First-principles data

- InTaCl8 in P2: PBEsol0 calculated band gap 4.51 eV
- Ru₃Co₂Al₅ in P2/m: SevenNet-0 (machine-learned potential) shear modulus (Hill average) 63.52 GPa, Young's modulus (Hill average) 170.9 GPa
- EuBaHfTiO₆ in F-43m, (001) biaxial strain, ε = -2%: GGA-PBE net moment 0.70 μB/atom
- ordered YIn₀.₅Ga₀.₅O₃ in R3: LAK (remark: doubtful) hole mass (harmonic mean over directions) 2.605 m_e
- MoNiB in Pnma: GGA-PBE lattice constant a 5.735 Å, lattice constant b 3.263 Å, lattice constant c 6.633 Å
- GaAl₂Sb₂As in Imm2: GGA-PBE (remark: without LO-TO splitting) top optical phonon 335 cm-1
- Mg5Se4Te in I-4m2: PBEsol+D3(BJ) mean electron mass 0.19 m_e
- Pb2CuCdO4 in P4/mmm, at 3 GPa: LDA+U density of states within about 0.2 eV of the Fermi level 0.103 states/eV per atom
- CuScAsCl in R3m: LDA (remark: doubtful: it includes the strain energy of another functional's geometry) energy of formation -0.75 eV/atom
- Fe₆PtNi in P4/mmm, under uniaxial strain of +0.75% in the [110] direction: EAM (force field) (remark: doubtful: it relaxed to a cell whose proportions differ from the given one's by over 8%) energy relative to the unstrained cell 0.238 meV/atom, uniaxial stress, positive in tension 0.885 GPa
- GeSi3C4 in P3m1, -1.5% uniaxial strain along [0001]: GLLB-SC mean electron mass 0.37 m_e
- EuPdIn₄ in Cmcm: PBE+U energy of formation -0.47 eV/atom
- LiSbHf₂O₆ in I-42m: GGA-PBEsol hole mass (harmonic mean over directions) 1.392 m_e
- TiNbCo₄ in Pmma: r²SCAN+rVV10 net moment 0.86 μB/atom
- Na2RuO3 in C2/m: r²SCAN net moment 0.33 μB/atom
- zircon-type yttrium arsenate in I4₁/amd, under uniaxial strain of -0.8% in the [100] direction: LDA calculated smallest direct gap 3.576 eV
- zinc silicon nitride in P-6m2, 12 GPa: r²SCAN+D3(BJ) lattice constant a 3.078 Å, lattice constant c 5.108 Å, density 4.814 g/cm³, mean distance to the nearest neighbour 1.777 Å, shortest distance from N to its first shell of neighbours 1.777 Å, longest distance from N to its first shell of neighbours 1.777 Å
- hafnium mononitride in Fm-3m, 9 GPa: revPBE volume 11.4 Å³/atom; vs experimental value: HfN (Fm-3m) at ambient pressure: volume 11.53 Å³/atom (diffraction)
- Ga₂PCl in P-6m2: PBE+D2 calculated smallest direct gap 0.848 eV
- Sc₅YN₆ in C2/m, under uniaxial strain of +1% in the [100] direction: GGA-PBEsol lattice constant a 14.13 Å, lattice constant b 3.202 Å, lattice constant c 6.415 Å, density 4.679 g/cm³, mean distance to the nearest neighbour 2.222 Å, shortest distance from Y to its first shell of neighbours 2.324 Å
- SnCP₂H₅I₃ in Amm2: r²SCAN mean electron mass 0.33 m_e
- Mn₄ZnO₈ in C2/m, +2.4% biaxial strain parallel to (001), zero out-of-plane strain: GGA-PBE calculated band gap 0.00 eV
- manganese(II) selenide in Cmc2₁, under uniaxial strain of +2% in the [010] direction: MACE-MPA-0+D3(BJ) (machine-learned potential) (remark: doubtful) energy relative to the unstrained cell 1.043 meV/atom, uniaxial stress, positive in tension 0.683 GPa
- KAuS5 in Ibam: PET-OMat-S (machine-learned potential) volume 28.0 Å³/atom; vs experimental value: volume 24.59 Å³/atom (diffraction)
- Ti₂CoCu in P4/mmm: GGA-PBEsol lattice constant a 2.925 Å, lattice constant c 6.218 Å, density 6.812 g/cm³, mean distance to the nearest neighbour 2.566 Å
- MoSi2-type Au₂Al in I4/mmm, 8 GPa: GGA-PBEsol volume 15.4 Å³/atom
- ordered Mo₀.₅W₀.₅S₂, two-dimensional crystal, uniaxial strain of +4.5% in the sheet plane, transverse to the shortest primitive vector: RPBE electron affinity 4.35 eV
- bismuth(III) sulfide in R-3m: PBE+D3(BJ) volume 25.4 Å³/atom; vs experimental value: Bi2S3 (Pnma): volume 24.91 Å³/atom (diffraction)
- Bi₂ScAlO₆ in P4/mmm, 6 GPa: GGA-PBEsol change in volume -3.074 %
- GeBiSbSe₄ in I-4m2: MACE-MPA-0 (machine-learned potential) volume 27.6 Å³/atom
- CuNi₂O₄ in Fd-3m, (001) biaxial strain, ε = +1.6%: GGA-PBEsol volume 9.5 Å³/atom
- SnSiO4 in P2, at 6 GPa: GGA-PBE volume 11.4 Å³/atom